{"compound": "CuVBr4", "space_group": "#63", "method": "r²SCAN+U+rVV10", "V/N [Å^3/atom]": 24.5}
{"compound": "Cs2AgCuO2", "space_group": "C2/m", "method": "r²SCANh", "V/N [Å^3/atom]": 27.9}
{"compound": "BaSrI4", "space_group": "#19", "method": "r²SCAN+rVV10", "V/N [Å^3/atom]": 43.5}
{"compound": "sodium tetrafluoroferrate(III)", "space_group": "#14", "method": "r²SCAN+U", "V/N [Å^3/atom]": 12.8}
{"compound": "GdPtAs", "space_group": "P63mc", "method": "r2SCAN", "V/N [Å^3/atom]": 20.7}
{"compound": "Fe2VO5", "space_group": "#15", "method": "HSE06", "V/N [Å^3/atom]": 12.2}
{"compound": "K3Pb2F11", "space_group": "#139", "method": "r2SCAN", "V/N [Å^3/atom]": 18.7}
{"compound": "Ra2LaReO6", "space_group": "#225", "method": "PBE0", "V/N [Å^3/atom]": 16.3}
{"compound": "MnBeAs", "space_group": "#62", "method": "r²SCAN+rVV10", "V/N [Å^3/atom]": 13.6}
{"compound": "RbLuO2", "space_group": "P63/mmc", "method": "r²SCANh", "V/N [Å^3/atom]": 16.2, "experiment": "RbLuO2 (R-3m): volume = 15.98 Å³/atom (diffraction)"}
{"compound": "GeReF8", "space_group": "#20", "method": "r2SCAN", "V/N [Å^3/atom]": 15.6}
{"compound": "FrLiS", "space_group": "#198", "method": "r2SCAN", "V/N [Å^3/atom]": 28.2}
{"compound": "spinel LiNi2O4", "method": "r²SCANh", "V/N [Å^3/atom]": 9.1}
{"compound": "aluminium tungstate", "space_group": "#155", "method": "r2SCAN", "V/N [Å^3/atom]": 14.7}
{"compound": "KCuZnTe2", "space_group": "#119", "method": "PBE", "V/N [Å^3/atom]": 28.0}
{"compound": "LuRuCdH6", "space_group": "R3m", "method": "PBEsol", "V/N [Å^3/atom]": 8.8}